Calculated properties

1. KLi2As in Pmmn, no. 59: DFT (r2SCAN) atomic volume 23.3 Å³/atom
2. KBS2 in C2/m, no. 12: r2SCAN+rVV10 atomic volume 22.1 Å³/atom [lab value: KBS2 (R-3c): volume = 24.41 Å³/atom (diffraction)]
3. Sr4CrOsTc2O12 in Cm, no. 8: DFT (r2SCAN) atomic volume 12.7 Å³/atom
4. Th3Pt3Bi4 in I4mm: DFT (r2SCAN) atomic volume 26.7 Å³/atom
5. Ba2SrUO6 in R-3, no. 148: DFT (r2SCAN) atomic volume 17.4 Å³/atom
6. YGa3S6 in R3, no. 146: DFT (r2SCAN) atomic volume 22.6 Å³/atom
7. AlB2-type ZrB2: DFT (r2SCAN) atomic volume 10.3 Å³/atom [lab value: volume = 10.18 Å³/atom (diffraction)]
8. Lu(OH)2Cl in Pnma, no. 62: r2SCAN+D4 atomic volume 11.3 Å³/atom [lab value: volume = 11.40 Å³/atom (140 K, diffraction)]
9. La2BrCl2 in C2/m, no. 12: HSEsol atomic volume 31.1 Å³/atom
10. LuSbO3 in Pnma: DFT (r2SCAN) atomic volume 14.1 Å³/atom
11. rhombohedral MoSe2: r2SCAN+D4 atomic volume 21.0 Å³/atom
12. Na3AlAs2 in Ibam, no. 72: DFT (r2SCAN) atomic volume 24.0 Å³/atom
13. Cs3AlO3 in C2/m: DFT (r2SCAN) atomic volume 22.8 Å³/atom
14. FrTaCl6 in R-3, no. 148: HSEsol atomic volume 30.5 Å³/atom
15. Ba2(OH)4·3H2O in Pm, no. 6: r2SCAN+rVV10 atomic volume 9.7 Å³/atom
16. Sr3AsCl3 in Pm-3m, no. 221: r2SCAN+rVV10 atomic volume 31.7 Å³/atom